In experiments on bulk NiAs2 (β, rammelsbergite, marcasite type, Pnnm), the band gap is 0.05 eV (ceramic, approximate thermal gap from 400-500 K data, sintered sample, resistivity versus temperature). When a (111) slab of cubic nickel arsenide NiAs2 [Fm-3m, cubic] (10.0 Å thick layer) is calculated with PBEsol, the theoretical band gap is 0.00 eV. When a (001) slab of monoclinic Ga2Al2GeO8 [C2/m, monoclinic] (15.2 Å thick layer) is calculated with PBEsol, the theoretical band gap is 1.45 eV. As measured, bulk CaPd2Ge2 (I4/mmm) has a band gap of 0 eV (a metal, no gap). When a (100) slab of tetragonal calcium palladium germanide CaPd2Ge2 [I4/mmm, tetragonal] (6.4 Å thick layer) is calculated with r²SCAN, the theoretical band gap is 0.00 eV. Experimentally, bulk CdZnSe2 (alloy, F-43m) has a band gap of 2.1 eV (experimental value quoted from Adachi's 2009 compilation). When a (11-20) slab of rhombohedral cadmium zinc selenide CdZnSe2 [R3m, rhombohedral] (6.2 Å thick layer) is calculated with HSE06@PBE, the theoretical band gap is 2.50 eV. We ran PBE on a (11-20) slab of hexagonal tantalum tungsten nitride TaW2N3 [P-6m2, hexagonal] (4.4 Å thick layer) and found that its theoretical band gap is 0.00 eV. We ran PBE on a (11-20) slab of rhombohedral magnesium ruthenium nitride MgRuN2 [R3m, rhombohedral] (6.5 Å thick layer) and found that its theoretical band gap is 0.00 eV. When a (0001) slab of phenacite-type Ge3N4 (7.8 Å thick layer) is calculated with PBE, the theoretical band gap is 0.63 eV. We ran r²SCAN on a (100) slab of monoclinic GeSi3 [C2/m, monoclinic] (18.9 Å layer with hydrogen surface passivation) and found that its theoretical band gap is 0.97 eV. When a (001) slab of FeB-type YNi (5.5 Å thick layer) is calculated with PBE, the theoretical band gap is 0.00 eV. When trigonal indium gallium aluminum nitride In2GaAl3N6 [P31m, trigonal] is calculated with HSE06@PBE, the theoretical band gap is 2.54 eV. We ran r²SCAN on monoclinic indium gallium aluminum oxide InGaAl2O6 [Cm, monoclinic] and found that its theoretical band gap is 3.57 eV. We ran PBE+D3(BJ) on the (11-20) surface of In2BPSb2 [P3m1] (4.2 Å film) and found that its theoretical band gap is 1.18 eV. When tetragonal lead hafnium titanium oxide Pb2HfTiO6 [I4/m, tetragonal] is calculated with LDA+U, the theoretical band gap is 2.30 eV. We ran PW91 on cubic intermetallic Co4Al3Fe [Im-3m, cubic] and found that its theoretical band gap is 0.00 eV. We ran LDA on a thin (0001)-oriented layer of Li (~10 Å thick, outermost Li replaced by Ag) and found that its theoretical band gap is 0.00 eV. We ran vdW-DF-cx on monoclinic Ba2BiSbS6 [C2/m, monoclinic] and found that its theoretical band gap is 0.00 eV. When a (0001) film of Mn3Ir (about 8 Å thick, with Al for the outermost Mn) is calculated with r²SCAN, the theoretical band gap is 0.00 eV. When a (11-20) slab of hexagonal ScZn2Te3H [P-6m2, hexagonal] (9.7 Å thick layer) is calculated with r²SCAN, the theoretical band gap is 0.74 eV. When a (010) slab of orthorhombic InGaS2Te [Imm2, orthorhombic] (15.0 Å thick layer) is calculated with r²SCAN, the theoretical band gap is 2.12 eV. When a thin (010)-oriented layer of cadmium tin oxide Cd2SnO4 (~10 Å thick, outermost Cd replaced by Ge) is calculated with GLLB-SC, the theoretical band gap is 2.45 eV. When cubic Ta4CP3 [Pm-3m, cubic] is calculated with PBE+rVV10L, the theoretical band gap is 0.00 eV. When bulk PbCl2 (orthorhombic, Pnma) is measured, the band gap is 4.86 eV (5 K, from n=1 and n=2 excitons, assumed hydrogenic, exciton series). We ran LDA on a (010) slab of orthorhombic PbCl2 (4.5 Å thick layer) and found that its theoretical band gap is 3.08 eV. We ran PBE on a (010) slab of orthorhombic platinum palladium silicide PtPd5Si3 [Amm2, orthorhombic] (5.6 Å thick layer) and found that its theoretical band gap is 0.00 eV. When a (11-20) slab of rhombohedral magnesium cadmium zinc sulfide Mg2CdZn2S5 [R3m, rhombohedral] (5.9 Å thick layer) is calculated with HSEsol, the theoretical band gap is 3.59 eV.